At the r²SCAN level, CaDyScSe4 [P2/m, #10] shows a degree of cancellation of the positive thermal expansivity contribution by negative-γ phonon modes at T = 300 K (r2SCAN meta-GGA) of 4 % and a mean linear thermal expansion coefficient at 300 K within the full quasi-harmonic approximation (r2SCAN) of 11.5 10⁻⁶/K. At the r2SCAN+DMFT at 600 K with a fixed double counting level, D03 Fe3Ga [Fm-3m] shows a relative change in resistivity for a tenfold reduction in the assumed scattering rate of 5 %, a paramagnetic PF (DMFT, 600 K) of 0.4 μW/(cm K²) and a paramagnetic DMFT electronic thermal conductivity at 600 K of 8.3 W m⁻¹ K⁻¹. According to r2SCAN+U, CdAu2O4 [I41/a] has a bulk modulus B of 123 GPa. At the DD-r2SCANH with spin-orbit coupling level, Mg3Hg2Se5 [I-4m2] shows an offset of the lowest direct gap above the band gap computed with DD-r²SCANH of 0.00 eV. According to r²SCAN, the (201) surface plane of LiSrCu [C2/m, #12] has an electron work function of 2.65 eV. According to r2SCAN, harmonic, Sc3AlN2 [P63/mmc, #194] (element: Al) has a one-dimensional root-mean-square displacement of aluminum at 298 K from r2SCAN of 0.115 Å. At the r²SCAN level, Sc5P4S [I4/m, #87] shows a 300 K resistivity of 8-nm-wide square nanowires calculated with the r²SCAN functional of 31.5 μΩ·cm. According to Boltzmann equation in r2SCAN, La3SbN2 [Pmmn] has an off-diagonal share of the lattice thermal conductivity at 300 K from r2SCAN Boltzmann transport of 5.32 %, a κ_L anisotropy (max/min) at 300 K from the r²SCAN phonon BTE of 1.24, a minimum over directions of the lattice thermal conductivity κ_l at 300 K from r2SCAN Boltzmann transport of 3.01 W m⁻¹ K⁻¹, an average relative linewidth ⟨Γ/ω⟩ at 300 K from the r2SCAN phonon Boltzmann equation of 1.97 % and an orientation-averaged phonon thermal conductivity at 300 K from r²SCAN Boltzmann transport calculations of 3.28 W m⁻¹ K⁻¹. According to strained cells' stresses (r2SCAN), Be2SnSiAs4 [I-4, #82] has an AMSET input longitudinal modulus of 146 GPa. According to r2SCAN+rVV10, Ca2V2O7 [P-1, #2] has a magnetic moment of 0.00 μB/atom. According to HSE, Sr5Ga6O14 [P21/c, #14] has a ΔH_f of -2.41 eV atom⁻¹. According to r2SCAN+rVV10, Pb15TiO17 [Pmm2, #25] has a cell volume per atom of 18.6 Å³ per atom. According to AMSET without the carriers' screening of phonons (r2SCAN's bands fitted to HSE06's, with spin-orbit coupling), BeAl2S4 [I-42m, #121] has a p-type carrier mobility at 600 K computed with AMSET of 2 cm² V⁻¹ s⁻¹, an AMSET power factor S²σ at optimal hole doping at 600 K of 9.2 μW/(cm K²), a p-type Seebeck coefficient S (10¹⁹ cm⁻³, 600 K, AMSET) of 607 μV K⁻¹, a ZT_max (p-type, T = 600 K, κ_ph assumed) of 0.45, a μ_h (AMSET, 600 K, second-best axis) of 2 cm² V⁻¹ s⁻¹ and a Fröhlich scattering rate for holes in the pristine material at 600 K of 304.9 per ps. At the r²SCAN level, Sr3In2P4 [Pnnm, #58] shows a magnetic moment of 0.00 μB/atom. At the r²SCAN level, the (102) surface plane of LaRhIn5 [P4/mmm, #123] shows a surface energy σ of 0.93 J/m2. According to r2SCAN+U, NiTeO3 [R-3, #148] has a bulk modulus B of 29 GPa. According to r2SCAN+U, Ni4SnGeO8 [Immm, #71] has a magnetic moment of 0.00 μB/atom. At the GGA-PBEsol level, Ir3Sn7 [Im-3m] shows a bulk modulus B of 129 GPa. According to r²SCAN, YAuGe [P63mc] has a magnetic moment of 0.00 μB/atom. According to HSE06 with spin-orbit coupling where it matters, at 300 K, ZnInAsSe [Pmn21, #31] (carriers: holes) has a density of states effective mass of holes calculated with the HSE06 hybrid functional of 0.88 mₑ. At the r2SCAN, of the electrons alone, at long wavelengths level, Li3BiS3 [P-31m, #162] shows an optical birefringence of 0.117 and a RI of 2.497. At the r2SCAN+rVV10 level, Pb(SeO3)2 [P21/c, #14] shows a ΔH_f of -0.88 eV atom⁻¹. At the DD-r2SCANH level, Sc3AlO6 [Cmc21, #36] shows an offset of the lowest direct gap above the band gap computed with DD-r²SCANH of 0.02 eV. At the r²SCAN level, Mg3WN4 [Pmn21, #31] shows a lattice thermal conductivity along the a axis at 300 K from the Boltzmann transport equation with r2SCAN of 38.32 W m⁻¹ K⁻¹, a lattice thermal cond. κ_latt ∥ b (T = 300 K, r2SCAN, Boltzmann eq.) of 31.25 W m⁻¹ K⁻¹, a lattice contribution to the c-axis thermal conductivity at 300 K from Boltzmann transport theory at the r2SCAN level of 40.50 W m⁻¹ K⁻¹, a MFP below which phonons contribute 50% of κ_lat at 300 K (r²SCAN, BTE) of 202.6 nm, a Tr(κ_L)/3 of the isotopically pure material at 300 K (BTE, r2SCAN functional) of 38.14 W m⁻¹ K⁻¹ and a four-phonon scattering fraction for heat-carrying modes at 300 K from the Boltzmann transport equation with r2SCAN of 2.2 %. According to HSE, Sr2Cu2ZrSe5 [C2/m, #12] has a calculated E_gap of 0.74 eV. At the r2SCANh level, Cs3IO5 [Cmcm, #63] shows a magnetic moment of 0.00 μB/atom. At the Boltzmann equation in r2SCAN level, FeB2 [Pnma] shows an off-diagonal share of the lattice thermal conductivity at 300 K from r2SCAN Boltzmann transport of 0.40 %, a κ_L anisotropy (max/min) at 300 K from the r²SCAN phonon BTE of 1.13, a minimum over directions of the r2SCAN lattice thermal conductivity (LTC) at 300 K of 50.6 W m⁻¹ K⁻¹, an average relative linewidth ⟨Γ/ω⟩ at 300 K from the r2SCAN phonon Boltzmann equation of 0.41 % and an orientation-averaged phonon thermal conductivity at 300 K from r²SCAN Boltzmann transport calculations of 53.07 W m⁻¹ K⁻¹. According to r²SCAN, AlPO4 [I-4] has a crystal density of 2.21 g cm⁻³, a formation energy ΔE_cp relative to the most competing phases of 7 meV per atom and a cohesive energy per atom of 5.90 eV atom⁻¹. When AlPO4 (P3121) is measured, the density is 2.57 g/cm³ (printed as specific gravity). At the r2SCAN, intrinsic part, bands filled at 300 K level, Zr2P [P-62m] shows an unconventional spin Hall conductivity (r²SCAN, spin polarisation along the spin flow) of 66 ħ/e S/cm and a spin Hall conductivity σ_SH from the r2SCAN meta-GGA of -333 ħ/e S/cm. According to r²SCAN, Sc2Ni3P4 [P-4m2, #115] has a ρ_ph(300 K) along the best-conducting direction (r2SCAN) of 28.23 μΩ·cm. According to DD-RSH-CAM with spin-orbit coupling, Cd4TeS3 [P-43m, #215] has a calculated energy by which the lowest direct gap exceeds the band gap with the DD-RSH-CAM functional of 0.00 eV. At the r²SCAN level, Ruddlesden-Popper SrSm2Al2O7 shows a bulk modulus B of 189 GPa. In the lab, it shows a bulk modulus of 159.8 GPa (polycrystal, sound velocity).